Computed values

compound  symmetry  theory  volume [Å^3/atom]  observed
Br6 Cd1 Te1  C2/m, no. 12  r²SCAN+rVV10  31.2  -
CeCoF6  R-3m  r²SCAN+U  18.4  -
Au2 Ba1 Zn3  P6/mmm, no. 191  DFT-r2SCAN  20.9  -
Eu2 I1 N1  R-3m, no. 166  r²SCAN+rVV10  24.3  -
C13H12Cl2N2OZn  P-1  r²SCAN+rVV10  11.0  volume = 11.85 Å³/atom (293 K, diffraction)
TaMnRuPt  Pmmm  DFT-r2SCAN  15.0  -
F8 K3 Li1 Zn2  P-3m1, no. 164  DFT-r2SCAN  14.9  -
Ni5CoTe12  C2/m  r²SCAN+rVV10  23.3  -
PuB2  P6/mmm  DFT-r2SCAN  11.8  volume = 11.38 Å³/atom (diffraction)
B3 Rh7  P6_3mc, no. 186  DFT-r2SCAN  11.6  -
Cu6 Ni1 Zn5  Immm, no. 71  DFT-r2SCAN  12.2  -
C6H14N4O8S2  Cc, no. 9  r²SCAN+rVV10  8.5  volume = 8.63 Å³/atom (150 K, diffraction)
ScCu4Si2  R-3m  DFT-r2SCAN  13.9  -
Ag1 Se6 Tl3 Zr2  C2/m, no. 12  r²SCAN+rVV10  26.0  -
Li4 Sn4 Th3  Immm, no. 71  DFT-r2SCAN  23.7  -
BaSrNI  R-3m  r²SCAN+rVV10  28.8  -